DFT results

Compound & Symmetry & Case & Theory & Remark & Result & observed \\
\hline
In3N2P & P3m1 & - & PBEsol & - & density 6.110 g/cm3; average nearest-neighbor distance 2.238 angstrom; cell length a 3.710 angstrom; cell length c 18.40 angstrom & - \\
HfZr2TaTe8 & P2/m & - & PBE+D3(BJ) & - & density 7.866 g/cm3; average nearest-neighbor distance 2.849 angstrom; cell length a 6.610 angstrom; lattice constant b 3.805 angstrom; cell length c 13.11 angstrom; conventional unit cell angle β 90.06 degrees & - \\
HfVN2 & P-6m2 & - & PBE & - & density 10.46 g/cm3; average nearest-neighbor distance 2.146 angstrom; cell length a 2.968 angstrom; cell length c 5.355 angstrom; mean V-site bond distance (CN = 6) 2.116 angstrom & - \\
CdSn2SSe2 & P3m1 & - & PBEsol & - & density 6.192 g/cm3; average nearest-neighbor distance 2.854 angstrom; cell length a 4.107 angstrom; cell length c 9.910 angstrom; mean Cd-site bond distance (CN = 6) 2.796 angstrom & - \\
LiBiS2 & R-3m & - & r²SCAN & - & density 5.435 g/cm3; average nearest-neighbor distance 2.754 angstrom; cell length a 3.958 angstrom; cell length c 18.92 angstrom; mean Li-site bond distance (CN = 6) 2.730 angstrom & - \\
Pt4Zn3Ga3 & P2/m & - & PBE & - & density 11.76 g/cm3; average nearest-neighbor distance 2.544 angstrom; cell length a 5.300 angstrom; lattice constant b 4.259 angstrom; cell length c 7.419 angstrom; conventional unit cell angle β 90.12 degrees & - \\
In2NP & P3m1 & - & PBE & - & density 5.431 g/cm3; average nearest-neighbor distance 2.296 angstrom; cell length a 3.878 angstrom; cell length c 6.445 angstrom; d_avg (In site to first-shell neighbours) 2.285 angstrom & - \\
RhCo & P-6m2 & - & PBE & - & density 10.48 g/cm3; average nearest-neighbor distance 2.599 angstrom; cell length a 2.657 angstrom; cell length c 4.195 angstrom; minimum pair distance r_min around Rh sites 2.599 angstrom & - \\
NbSi6C5Ge2 & R3m & - & rev-vdW-DF2 & - & density 4.098 g/cm3; average nearest-neighbor distance 2.054 angstrom; cell length a 3.120 angstrom; cell length c 67.29 angstrom; mean Nb-site bond distance (CN = 4) 2.082 angstrom & - \\
HfVSe4 & Cmmm & - & PBEsol & - & density 6.614 g/cm3; average nearest-neighbor distance 2.498 angstrom; cell length a 8.650 angstrom; lattice constant b 8.769 angstrom; cell length c 3.610 angstrom; mean V-site bond distance (CN = 6) 2.475 angstrom & - \\
ZrSi2O6 & C222 & - & PBEsol & - & density 2.619 g/cm3; average nearest-neighbor distance 1.659 angstrom; cell length a 5.186 angstrom; lattice constant b 9.908 angstrom; cell length c 6.006 angstrom; mean Zr-site bond distance (CN = 4) 1.946 angstrom & - \\
IrTe2 & P-3m1 & - & PBE+D3(BJ) & - & density 10.45 g/cm3; average nearest-neighbor distance 2.657 angstrom; cell length a 3.938 angstrom; cell length c 5.292 angstrom; minimum pair distance r_min around Ir sites 2.657 angstrom & density 10.3 g/cm³ (X-ray density), a = 3.928, c = 5.405 Å (powder) \\
PbSiCSn & Pmm2 & - & PBEsol & - & density 6.854 g/cm3; average nearest-neighbor distance 2.198 angstrom; cell length a 3.097 angstrom; lattice constant b 3.405 angstrom; cell length c 8.407 angstrom; mean Pb-site bond distance (CN = 2) 2.882 angstrom & - \\
TaV2N3 & I4/mmm & - & r²SCAN & - & density 9.438 g/cm3; average nearest-neighbor distance 2.025 angstrom; cell length a 2.999 angstrom; cell length c 12.71 angstrom; mean V-site bond distance (CN = 6) 2.126 angstrom & - \\
BaPbO3 & Imma & started as Imma & PBEsol & - & density 8.246 g/cm3; average nearest-neighbor distance 2.278 angstrom; cell length a 6.038 angstrom; lattice constant b 8.541 angstrom; cell length c 6.131 angstrom; minimum pair distance r_min around Pb sites 2.177 angstrom & a = 6.007, b = 8.476, c = 6.063 Å (diffraction, on the paper's own axes); BaPbO3 (perovskite type): density 8.352 g/cm³ (X-ray cell volume) \\
ordered AlP0.5As0.25Sb0.25 & Cm & - & PBE & - & density 3.217 g/cm3; average nearest-neighbor distance 2.436 angstrom; cell length a 13.48 angstrom; lattice constant b 4.056 angstrom; cell length c 7.028 angstrom; conventional unit cell angle β 100.0 degrees & - \\
HCrO2 & Pnma & - & r²SCAN & - & density 4.334 g/cm3; average nearest-neighbor distance 1.387 angstrom; cell length a 9.811 angstrom; lattice constant b 2.988 angstrom; cell length c 4.443 angstrom; minimum pair distance r_min around Cr sites 1.956 angstrom & density 4.286 g/cm³ (bracewellite, calculated from X-ray cell), a = 9.86 Å (powder, X-ray diffraction, on the paper's own axes) \\
PTaF8 & Cmmm & - & PBE+D3(BJ) & - & density 3.870 g/cm3; average nearest-neighbor distance 1.847 angstrom; cell length a 5.947 angstrom; lattice constant b 7.739 angstrom; cell length c 6.785 angstrom; mean P-site bond distance (CN = 2) 1.656 angstrom & - \\
CrTaC2 & R-3m & spins alternating (11-20) planes & PBEsol & - & density 10.93 g/cm3; average nearest-neighbor distance 2.111 angstrom & - \\
CsCl-type RbI & Pm-3m & (001) in-plane biaxial strain of -2% & PBEsol & - & density 4.418 g/cm3; average nearest-neighbor distance 3.730 angstrom; shortest Rb–neighbor distance in the first coordination shell 3.730 angstrom; distance from Rb to its farthest first-shell neighbor 3.730 angstrom; out-of-plane strain normal to (001) 0.835 % & unstrained RbI (cubic, Fm-3m): density 3.55 g/cm³ (298 K) \\
BiSbSe4 & Cmmm & - & PBEsol & - & density 6.014 g/cm3; average nearest-neighbor distance 2.736 angstrom; cell length a 9.077 angstrom; lattice constant b 9.136 angstrom; cell length c 4.306 angstrom; mean Sb-site bond distance (CN = 6) 2.728 angstrom & - \\
PdIn & Pm-3m & - & PBEsol & doubtful & density 10.72 g/cm3 & - \\
cubic MgTi2O4 & - & (001) in-plane biaxial strain of -2.4% & r²SCAN & - & density 4.121 g/cm3; average nearest-neighbor distance 1.963 angstrom; shortest Ti–neighbor distance in the first coordination shell 2.033 angstrom; distance from Ti to its farthest first-shell neighbor 2.053 angstrom; out-of-plane strain normal to (001) 2.773 % & unstrained MgTi2O4 (spinel, Fd-3m): density 4.05 g/cm³ (pycnometry) \\
KSrAl7Ge & P4mm & - & PBE & - & density 2.866 g/cm3; average nearest-neighbor distance 2.805 angstrom; cell length a 4.473 angstrom; cell length c 11.25 angstrom; mean K-site bond distance (CN = 16) 3.530 angstrom & - \\